We ran PBE on CeB3 (P4/mbm) and found that its calculated E_g is 0.00 eV.
When LiAl2B6 (P6/mmm) is calculated with PBE, the calculated E_g is 0.00 eV.
Experimentally, InSe (R3m) has a band gap of 1.35 eV (at an unstated temperature, from exciton peaks in transmission). When InSe (I-4) is calculated with HSE06, the calculated E_g is 1.51 eV.
We ran r2SCAN on Mg6PtO8 (Fm-3m) and found that its calculated E_g is 3.03 eV.
When Li4NbSe2Cl3 (R-3m) is calculated with HSE06, the calculated E_g is 1.46 eV.
When NaScMnH7 (P1) is calculated with PBE, the calculated E_g is 1.16 eV.
We ran r2SCAN on Th2ZrO6 (Immm) and found that its calculated E_g is 4.11 eV.
Experiment gives HgSe (F-43m) a band gap of 0.0 eV (zero-gap material). We ran HSE06 on cinnabar-type HgSe and found that its calculated E_g is 1.42 eV.